Computed values

Crystal  Symmetry  System  Theory  Remark  Calculated band gap [eV]  expt.
WCrO₆  No. 85  -  DFT-PBE  doubtful: the gap is so narrow that the bands may be crossed or inverted  0.11  -
Mg₅Cd₃S₈  No. 111  -  DFT-PBE  -  2.39  -
Ca3AsPO8  R3m  -  HSE06@PBE  -  6.43  -
rock-salt NaBr  Fm-3m  -  GW (G₀W₀@PBE)  -  6.85  band gap 7.7 eV (single crystal)
Bi₂ScIn₃N₆  No. 5  -  DFT-HSE06  -  1.06  -
Hf₂PtS₂Se₄  No. 156  -  PBE0  -  1.46  -
NbSnS₄  No. 156  -  WC  -  0.00  -
benitoite (BaTiSi₃O₉)  -  -1% biaxial strain parallel to (101̄0)  r2SCANh  -  4.70  -
MnCoNi₆  No. 123  -1.5% uniaxial deformation along [001]  DFT-r2SCAN  -  0.00  -
CsHgBr3  Pm-3m  -  DFT-PBEsol  -  0.00  CsHgBr3 (trigonal noncentrosymmetric, P32): band gap 3.0 eV (powder, UV-vis diffuse reflectance)
Li₅PS₄Cl₂  No. 38  +1.5% strain along the [010] axis, no transverse cell relaxation  GW (G₀W₀@PBE)  -  4.75  -
Sr₂HfSnO₆  No. 83  P = 8 GPa  HSE06@PBE  -  5.82  -
Li2FeNiO4  I-4m2  -  vdW-DF-cx  -  0.00  -
TiGeO₄  No. 216  -  GW (G₀W₀@PBE)  -  6.94  -
Hf₂TaS₂Se₄  -  2D form, under an in-plane biaxial strain of +1.5%  DFT-PBEsol  -  0.00  -
TaMoCo₄  No. 187  -  DFT-r2SCAN  -  0.00  -
HfSiO₄  No. 109  -  HSE06@PBE  -  5.05  HfSiO4 (amorphous): band gap 6.0 eV
Sr2TiRuO6  P4/mmm  -  DFT-HSE06  -  0.00  -
GaAlN₂  No. 26  -  HSE06@PBE  -  4.56  -
Sc₂Ta₂GaAs  No. 22  -1.6% biaxial strain parallel to (010)  DFT-PBE  -  0.00  -
GeY₂Sb₂Te₇  No. 156  -3% biaxial strain parallel to (0001)  GLLB-SC  -  0.89  -
SnGeSbGaTe5  P3m1  -  r2SCAN+rVV10  -  0.00  -
rock-salt RbI  Fm-3m  -  PBE0@PBE  -  5.52  band gap 6.1 eV (rocksalt)
ZnFeC2O6  R-3  -  PBEsol+U  -  0.00  -